DFT results

The point defect Te(P) (site 4 of 6) in rhombohedral ordered AlP0.75As0.25 (R3m, #160) (5.56% Te doping) was studied in PBEsol (remark: doubtful: the moment doesn't fit the electron count, so bands are partly filled on this k-mesh), where its computed maximum bandgap in the neighbourhood of the Fermi energy equals 1.200 eV and its computed gap between the highest occupied and lowest unoccupied levels equals 0.000 eV. Experiment gives HfO2 (phase not stated) a band gap of 5.8 eV (approximate value). ferroelectric orthorhombic HfO2 was studied in PBE, where its computed maximum bandgap in the neighbourhood of the Fermi energy equals 4.402 eV and its computed gap between the highest occupied and lowest unoccupied levels equals 4.402 eV. In the lab, CdAl2S4 (I-4) shows a band gap of 3.82 eV (single crystal, 295 K, transmittance and reflectance). tetragonal CdAl2S4 (cadmium aluminum sulfide) (I41/amd, #141) was studied in LDA, where its computed maximum bandgap in the neighbourhood of the Fermi energy equals 2.421 eV and its computed gap between the highest occupied and lowest unoccupied levels equals 2.421 eV. Within HSE06@PBE, the point defect Vac(O)^× (next to 3 Ga) in rhombohedral AlGaMgO4 (aluminum gallium magnesium oxide) (R3m, #160) (simulation box of 28 atoms) is found to have a computed maximum bandgap in the neighbourhood of the Fermi energy of 3.263 eV and a computed gap between the highest occupied and lowest unoccupied levels of 3.263 eV. Within r2SCAN, trigonal ordered Cd0.5Zn0.5S (P3m1, #156) is found to have a computed maximum bandgap in the neighbourhood of the Fermi energy of 1.852 eV and a computed gap between the highest occupied and lowest unoccupied levels of 1.852 eV. Experiment gives undoped CdSiO3 (P21/c) a band gap of 5.1 eV (powder, 10 K, synchrotron UV-VUV luminescence excitation edge). The point defect Zn(Cd) in rhombohedral CdSiO3 (R32, #155) (site fraction 1/8) was studied in TPSS, where its computed maximum bandgap in the neighbourhood of the Fermi energy equals 1.758 eV and its computed gap between the highest occupied and lowest unoccupied levels equals 1.758 eV. trigonal ScInAlN3 (scandium indium aluminum nitride) (P3m1, #156) was studied in PBE, where its computed maximum bandgap in the neighbourhood of the Fermi energy equals 1.714 eV and its computed gap between the highest occupied and lowest unoccupied levels equals 1.714 eV. Sb substituting for Te in a sheet of Y2Te2Se (1 in 14) was studied in HSE03, where its computed maximum bandgap in the neighbourhood of the Fermi energy equals 0.437 eV and its computed gap between the highest occupied and lowest unoccupied levels equals 0.254 eV. rhombohedral Rb2SBr3I3 (R3m, #160) was studied in r2SCAN, where its computed maximum bandgap in the neighbourhood of the Fermi energy equals 0.923 eV and its computed gap between the highest occupied and lowest unoccupied levels equals 0.923 eV. Within HSEsol, LiC (Immm) (under -1% of biaxial strain in the (001) plane) is found to have a computed maximum bandgap in the neighbourhood of the Fermi energy of 4.539 eV and a computed gap between the highest occupied and lowest unoccupied levels of 4.539 eV. Within HSE06, the point defect Ga(In) in rhombohedral ordered Sc0.5In0.5N (R-3m, #166) (site fraction 1/8) is found to have a computed maximum bandgap in the neighbourhood of the Fermi energy of 1.972 eV and a computed gap between the highest occupied and lowest unoccupied levels of 1.972 eV. Measurements on undoped Sb2S3 (orthorhombic) find a band gap of 1.7 eV (0 K, approximate). Pb substituting for Sb (3-fold site) in Sb2S3 (C2/m) (1 in 12) was studied in HSE06, where its computed maximum bandgap in the neighbourhood of the Fermi energy equals 1.119 eV and its maximum atom-resolved spin moment equals 0.097 Bohr magnetons. In the lab, ZrO2 (phase not stated) shows a band gap of 5.8 eV (gate oxide). Within PBEsol, anatase-type ZrO2 is found to have a computed maximum bandgap in the neighbourhood of the Fermi energy of 3.898 eV and a computed gap between the highest occupied and lowest unoccupied levels of 3.898 eV. In experiments on undoped Sc2O3 (Ia-3), the band gap is 6.0 eV (approximate). The point defect Sn(Sc) in rhombohedral Sc2O3 (scandium oxide) (R-3c, #167) (25% Sn doping) was studied in PBE0, where its computed maximum bandgap in the neighbourhood of the Fermi energy equals 2.663 eV, its computed gap between the highest occupied and lowest unoccupied levels equals 1.101 eV, its net spin magnetization integrated over the cell equals 0.994 Bohr magnetons and its maximum atom-resolved spin moment equals 0.362 Bohr magnetons. monoclinic Li4H8O4Br3Cl (Pm, #6) was studied in PBEsol, where its computed maximum bandgap in the neighbourhood of the Fermi energy equals 4.548 eV and its computed gap between the highest occupied and lowest unoccupied levels equals 4.548 eV. Within r²SCAN+D3(BJ), monoclinic ScSb3Se4Te2 (Cm, #8) is found to have a computed maximum bandgap in the neighbourhood of the Fermi energy of 0.613 eV and a computed gap between the highest occupied and lowest unoccupied levels of 0.613 eV. Measurements on undoped Si (Fd-3m) find a band gap of 1.11 eV (300 K). Within PBE, a neutral Li interstitial in diamond cubic Si (Fd-3m) (54-atom cell) is found to have a computed maximum bandgap in the neighbourhood of the Fermi energy of 0.555 eV and a computed gap between the highest occupied and lowest unoccupied levels of 0.000 eV. Within PBEsol+D3(BJ), the point defect Zn(Al) in tetragonal BAlP2 (P-4m2, #115) (site fraction 1/8) is found to have a computed maximum bandgap in the neighbourhood of the Fermi energy of 0.342 eV and a computed gap between the highest occupied and lowest unoccupied levels of 0.000 eV. monoclinic ordered ZnS0.25Se0.25Te0.5 (Cm, #8) was studied in HSE06@PBE, where its computed maximum bandgap in the neighbourhood of the Fermi energy equals 1.769 eV and its computed gap between the highest occupied and lowest unoccupied levels equals 1.769 eV. Within r2SCAN, a neutral Rb vacancy in CsRbKCrF6 (F-43m) (40-atom cell) is found to have a computed maximum bandgap in the neighbourhood of the Fermi energy of 3.421 eV and a computed gap between the highest occupied and lowest unoccupied levels of 0.000 eV. Within HSE06, orthorhombic ordered Sn0.5Ge0.5O2 (Cmmm, #65) is found to have a computed maximum bandgap in the neighbourhood of the Fermi energy of 2.782 eV and a computed gap between the highest occupied and lowest unoccupied levels of 2.782 eV. The point defect Cd(Mg)^× (site 2 of 3) in tetragonal ordered Mg0.75Cd0.125Zn0.125O (P4/mmm, #123) (simulation box of 32 atoms) was studied in PBE0@PBE, where its computed maximum bandgap in the neighbourhood of the Fermi energy equals 3.298 eV and its computed gap between the highest occupied and lowest unoccupied levels equals 3.298 eV. Within HSE06@PBE, trigonal Mg6S5Se (P3m1, #156) is found to have a computed maximum bandgap in the neighbourhood of the Fermi energy of 3.719 eV and a computed gap between the highest occupied and lowest unoccupied levels of 3.719 eV. Experimentally, Ge0.3Si0.7 (alloy, amorphous) has an optical gap of 1.5 eV (film, hydrogenated (a-Si1-xGex:H)). Within WC, the point defect As(Si) (site 2 of 4) in orthorhombic ordered Ge0.3Si0.7 (Imm2, #44) (14.3% As doping) (remark: doubtful: the k-points may have missed a band edge, or a crossing of bands) is found to have a computed maximum bandgap in the neighbourhood of the Fermi energy of 0.345 eV.